Within PBEsol, the strontium cobalt tungsten oxide Sr2CoWO6 in Fm-3m (+1.6% biaxial strain in the (001) plane, other dimensions held) is found to have a density of states within about 0.2 eV of the Fermi level of 0.441 states/eV per atom, a spin polarisation near the Fermi level of -99.29 %, a largest spin moment on one atom of 2.596 μB, an energy relative to the unstrained cell of 6.135 meV/atom and a mean in-plane stress, positive in tension of 5.148 GPa. Experiment gives unstrained Sr2CoWO6 (P21/c) an ordered moment of 2.35 μB (powder, for Co, 4 K, neutron diffraction).
Within HSE06, the lanthanum ruthenium lead silicide LaRuPbSi in P21/m (+2% uniaxial strain along [010], other dimensions held) is found to have a density of states within about 0.2 eV of the Fermi level of 0.292 states/eV per atom, an energy relative to the unstrained cell of 4.523 meV/atom and a uniaxial stress, positive in tension of 3.360 GPa.
Within PBEsol, the palladium selenide PdSe2 in Pnnm is found to have a density of states within about 0.2 eV of the Fermi level of 0.560 states/eV per atom.
Within WC, the Co-Pt-Ni compound CoPt2Ni5 in I4/mmm (+1.5% uniaxial strain along [001]) is found to have a density of states within about 0.2 eV of the Fermi level of 1.355 states/eV per atom, a spin polarisation near the Fermi level of -70.13 % and a largest spin moment on one atom of 1.875 μB.
Within PBEsol, Ge2Si2C in Imm2 (at 12 GPa) (remark: doubtful: the k-mesh, or the interpolation on it, may be too coarse) is found to have a density of states within about 0.2 eV of the Fermi level of 0.120 states/eV per atom.
the Zr-Ta-Al compound ZrTa3Al2 in Fmm2 was studied in PBEsol, where its density of states within about 0.2 eV of the Fermi level equals 0.489 states/eV per atom.
the Ta-Ti-Co-Cu compound TaTiCo3Cu in R3m (+0.8% uniaxial strain along [0001]) was studied in optB88-vdW, where its density of states within about 0.2 eV of the Fermi level equals 1.281 states/eV per atom.
Within PBEsol, the barium copper silicide BaCu3Si in P4/nmm is found to have a density of states within about 0.2 eV of the Fermi level of 0.521 states/eV per atom.
LaCdIn2Al4 in P4/mmm was studied in HSE12s, where its density of states within about 0.2 eV of the Fermi level equals 0.315 states/eV per atom.
Within r2SCAN+rVV10, HfCrN in P4/nmm (-1% uniaxial strain along [001]) is found to have a density of states within about 0.2 eV of the Fermi level of 0.510 states/eV per atom, an energy relative to the unstrained cell of 1.616 meV/atom and a uniaxial stress, positive in tension of -3.963 GPa.
ScAgLi2 in Fm-3m was studied in HSE06, where its density of states within about 0.2 eV of the Fermi level equals 0.967 states/eV per atom.
Within r2SCAN, Hf5TaSiC3 in P3m1 is found to have a density of states within about 0.2 eV of the Fermi level of 0.424 states/eV per atom.